Calculated properties

cubic CeO₂ by HSE06 -> calculated widest gap in the density of states around EF 3.618 eV, calculated energy separation between the highest filled and lowest empty states 3.618 eV [experimental value: band gap 3.23 eV (fluorite, diffuse reflectance)]
Ni₃Pt₄Fe(100) surface (space group I4/mmm), 3.8 Å film by HSE06 -> magnetic moment per atom 1.06 Bohr magnetons per atom
H₆NC₂OCl (space group P2₁/m) by LDA -> calculated widest gap in the density of states around EF 4.211 eV, calculated energy separation between the highest filled and lowest empty states 4.211 eV
FeCr₃Mn₂O₈ (space group R3̄m) by PBEsol+DMFT -> max. long-lived d moment (PM state) 4.795 μB, largest instantaneous d-shell moment m_inst 4.816 μB
ZnTaTiC(112̄0) surface (space group R3m), 7.7 Å film by GGA-PBEsol -> surface energy per unit area 2.51 J m⁻²
Ga₂Pd₂ScLa, (101̄0) surface slab, about 12 Å thick, with In for the outermost Ga by HISS -> density of states within about 0.2 eV of the Fermi energy 0.500 states/eV per atom
InZn₃Pt₄Mg₄ (space group P4̄3m) by r²SCAN -> volume 19.1 Å³ per atom
fergusonite NbLaO₄(110) surface, 9.8 Å film by SevenNet-l3i5 (machine-learned potential) (remark: doubtful) -> surface energy per unit area 0.79 J m⁻²
WMo3S2Te6 (space group Cm), neutral Te vacancy (site 3 of 6), 24-atom cell, from the pure elements by HSE06 (remark: doubtful: it includes the strain energy of another functional's geometry) -> ΔEf 3.04 eV
NbTi₄C₄ (space group I4/m), nitrogen-on-carbon substitution (N_C), 1 in 16 by r²SCAN+D3(BJ) (remark: doubtful: it includes the strain energy of another functional's geometry) -> substitution energy -2.10 eV
6R-TaSe2 (space group R3m), Ru substituting for Ta (site 1 of 2), 1 in 8 by r²SCAN (remark: doubtful: it includes the strain energy of another functional's geometry) -> substitution energy 0.78 eV
Cd4SSe3 (space group Pmm2), As substituting for S, 1 in 4 by r²SCAN+D3(BJ) -> calculated widest gap in the density of states around EF 0.913 eV, calculated energy separation between the highest filled and lowest empty states 0.000 eV
RuV₂Ta(110) surface (space group F4̄3m), 6.5 Å film by PET-OMat-S (machine-learned potential) -> surface energy per unit area 2.50 J m⁻²
NiYMg₂(110) surface (space group Cmcm), 11.1 Å film by GGA-PBEsol -> density of states within about 0.2 eV of the Fermi energy 0.747 states/eV per atom
Ir, substitutional molybdenum atom (Mo_Ir), 1 in 27 by GGA-PBEsol -> density of states within about 0.4 eV of the Fermi energy 0.809 states/eV per atom
Mn₂MgO₈, two-dimensional structure by HSE06 -> valence band maximum below the vacuum level 9.40 eV
PbZrO₄(110) surface (space group I4₁/a), 7.4 Å film by GGA-PBEsol -> surface energy per unit area 1.04 J m⁻²
Ag₂SrSbAs(100) surface (space group P4/nmm), 9.2 Å film by HISS (remark: doubtful: it includes the strain energy of another functional's geometry) -> surface energy per unit area 0.64 J m⁻²
CuLuSi(112̄0) surface (space group P6₃/mmc), 8.1 Å film by r²SCAN (remark: doubtful) -> density of states within about 0.2 eV of the Fermi energy 0.305 states/eV per atom
Sn₂Cd₂As₃Sb (space group C2), phosphorus-on-arsenic substitution (P_As) (site 1 of 2), 1 in 12 by r²SCAN -> unit-cell parameter a 13.64 Å, lattice parameter b 6.237 Å, c 6.264 Å, mean dopant-site bond length (CN = 4) 2.565 Å, atomic volume change ΔΩ/Ω0 -0.657 %
TlSe-type GaInTe₂, beryllium-on-gallium substitution (Be_Ga), 1 in 8 by r²SCAN -> unit-cell parameter a 8.404 Å, c 6.792 Å, mean dopant-site bond length (CN = 4) 2.517 Å, atomic volume change ΔΩ/Ω0 -3.162 %
TaZrC(110) surface (space group C2/m), 12.1 Å film by r²SCAN -> vacuum work function 2.94 eV
NiTa (space group P6₃/mmc), silver-on-nickel substitution (Ag_Ni), 1 in 18 by HSE06 -> substitution energy 1.77 eV
rhombohedral Bi₂Se₃, carbon-on-selenium substitution (C_Se) (3-fold site), 4.76% C by mBEEF (remark: doubtful: the moment doesn't fit the electron count, so bands are partly filled on this k-mesh) -> total magnetization of the cell 1.824 μB, largest on-site spin moment 0.471 μB
InPtMg(110) surface (space group I4mm), 14.7 Å film by r²SCAN+SOC -> density of states within about 0.2 eV of the Fermi energy 0.338 states/eV per atom
TiSi₂ (space group P3₂12), zirconium-on-titanium substitution (Zr_Ti), 1 in 9 by PET-MAD-S 1.6 (machine-learned potential) -> substitution energy 0.33 eV
Ga₂CuSc₂ (space group P4/mbm), neutral scandium-on-gallium antisite defect (Sc_Ga), 30-atom cell, from the pure elements by BEEF-vdW (remark: doubtful: it includes the strain energy of another functional's geometry) -> ΔEf 1.72 eV
Cr₆UP₄ (space group P6̄m2), neutral chromium-on-phosphorus antisite defect (Cr_P) (9-fold site), 33-atom cell, from the pure elements by GGA-PBEsol -> ΔEf 2.98 eV
CuSO₄(101) surface (space group P4̄2c), 7.9 Å film by GGA-PBEsol (remark: doubtful: the run may have ended in a false, metastable or unconverged electronic or spin state) -> vacuum work function 7.05 eV
Ga₃ZnY₂(112̄0) surface (space group P3m1), 8.7 Å film by BEEF-vdW -> vacuum work function 4.22 eV
PdV(100) surface (space group Pnma), 13.8 Å film by GGA-PBEsol (remark: doubtful) -> magnetic moment per atom 0.10 Bohr magnetons per atom
CdIn2GeO6 (space group R3) by SOGGA -> calculated widest gap in the density of states around EF 0.955 eV, calculated energy separation between the highest filled and lowest empty states 0.955 eV